Calculations on orthorhombic AgIrMoNb (Pmm2, No. 25) with DFT-PBE (remark: doubtful: it includes the strain energy of another functional's geometry) yield a ΔEf of 0.08 eV atom⁻¹.
Calculations on trigonal MgCd3Se3Te (P3m1, No. 156) with DFT-PBEsol (remark: without LO-TO splitting) yield a highest phonon wavenumber at q = 0 (without LO–TO splitting) of 303 cm⁻¹.
Calculations on orthorhombic V2OTeI2 (Pmm2, No. 25) with rev-vdW-DF2 yield a ΔEf of -1.01 eV atom⁻¹.
Calculations on NiSnO3 (R-3) with rigid-ion Morse (force field) yield a V/N of 11.3 Å³ per atom.
Calculations on trigonal Al2Nb3Ti3C4 (P-3m1, No. 164) ((0001)-plane biaxial strain: +1%) with rSCAN yield a V/N of 13.3 Å³ per atom.
Calculations on hexagonal WVSe4 (P-6m2, No. 187) with PBE+D3(BJ) yield a V/N of 19.6 Å³ per atom.
With MACE-MPA-0 (machine-learned potential), we obtain for InSe (I4/mcm) a ΔEf of -0.46 eV atom⁻¹. Experimentally, InSe (phase not stated) has a formation enthalpy of -120 kJ/mol.
With DFT (r2SCAN), we obtain for CsCl-type MgLu a calculated E_gap of 0.00 eV.
Calculations on omega-columbium (P6/mmm, No. 191) with PET-MAD-S 1.6 (machine-learned potential) (remark: without LO-TO splitting) yield a highest phonon wavenumber at q = 0 (without LO–TO splitting) of 198 cm⁻¹.
Calculations on rhombohedral Al2Hf5C3 (R-3m, No. 166) with DFT-PBEsol (remark: doubtful: it includes the strain energy of another functional's geometry) yield a ΔEf of -0.81 eV atom⁻¹.
Calculations on rhombohedral BiNbLi2O6 (R3, No. 146) with DFT-PBE yield an electron effective mass m* of 0.66 mₑ.
With DFT-PBEsol, we obtain for monoclinic calcium bromide chloride (CaBrCl) (P2/m, No. 10) (remark: without LO-TO splitting) a highest phonon wavenumber at q = 0 (without LO–TO splitting) of 230 cm⁻¹.
With MACE-MPA-0 (machine-learned potential), we obtain for C2Si3O10 (C2) a bulk modulus K of 30 GPa.
With PBE+U, we obtain for Pb2VO4 (P42/mbc) a largest single-site spin moment (m_max) of 1.050 μB.
With PBE+D3(BJ), we obtain for trigonal HfSeTe (P3m1, No. 156) a ΔEf of -1.07 eV atom⁻¹.
Calculations on tetragonal Ga2InAlAs4 (P-4m2, No. 115) (-0.75% [110] uniaxial strain) with DFT-PBE yield a calculated Eg (direct) of 0.506 eV.
Calculations on CsCl-type FeV with PET-OMat-S (machine-learned potential) yield a V/N of 11.9 Å³ per atom. Experiment gives FeV (Pm-3m) a volume of 12.32 Å³/atom (diffraction).
Calculations on trigonal Al3YLa2O9 (P-3m1, No. 164) (+0.8% [11-20] uniaxial strain) with SevenNet-l3i5 (machine-learned potential) yield an energy relative to the unstrained structure of 0.652 meV atom⁻¹ and a uniaxial stress (tension positive) of 2.403 GPa.
With DFT-PBEsol, we obtain for orthorhombic ZnNa2Br4 (Pnma, No. 62) ((001)-plane biaxial strain: +1.6%) a largest Na–ligand distance in the first coordination shell of 3.020 Å and a perpendicular strain ε⊥ along the (001) normal of -1.182 %.
With AM05, we obtain for CuAu-I-type GaSb0.5As0.5 a V/N of 25.7 Å³ per atom.
With DFT (r2SCAN), we obtain for rock-salt LaSb (Fm-3m) (remark: without LO-TO splitting) a highest phonon wavenumber at q = 0 (without LO–TO splitting) of 117 cm⁻¹.
Calculations on CuGaAl (F-43m) with DFT-PBEsol yield a unit-cell parameter a of 5.729 Å, a density of 5.660 g cm⁻³ and a mean distance to the closest neighbouring atom of 2.481 Å.
With BLYP, we obtain for HfZr2TiN4 (Cmme) a V/N of 11.9 Å³ per atom.
Calculations on monoclinic NiCoGeSi (P2_1, No. 4) ((001)-plane biaxial strain: +1.6%) with revPBE yield a density of states within about 0.2 eV of the Fermi energy of 0.501 states/eV per atom.
Calculations on monoclinic Hf2ThO6 (C2/m, No. 12) with DFT (r2SCAN) yield an average nearest-neighbor distance at the 6-coordinate Hf site of 2.087 Å.
With DFT-PBE, we obtain for orthorhombic ZnNaHCl2 (Pmmm, No. 47) (at a pressure of 5 GPa) an electron effective mass m* of 0.74 mₑ.
With MACE-MPA-0 (machine-learned potential), we obtain for tetragonal NbHfSr2O6 (P4/mmm, No. 123) (remark: without LO-TO splitting) a highest phonon wavenumber at q = 0 (without LO–TO splitting) of 709 cm⁻¹.
Calculations on orthorhombic CdAu2Rh4Li (Pmmm, No. 47) with PET-OMat-S (machine-learned potential) yield a V/N of 15.7 Å³ per atom.
With PBE+U, we obtain for Li4Ti3Mn5O16 (Cm) a largest single-site spin moment (m_max) of 4.410 μB.
Calculations on L21 Co2FeGe with CHGNet 0.3.0 (machine-learned potential) yield a V/N of 11.7 Å³ per atom.
Calculations on W4SeTe7 (P3m1) with rev-vdW-DF2 yield a V/N of 24.8 Å³ per atom.
Calculations on monoclinic ordered GaP0.5As0.5 (Cm, No. 8) (-1.6% [001] uniaxial strain) with HSE06@PBE yield a calculated Eg (direct) of 1.643 eV. As measured, GaP0.5As0.5 (alloy, F-43m) has a smallest direct gap of 2.04 eV (polycrystal, 1e+17 carriers per cm³, 300 K, electroreflectance).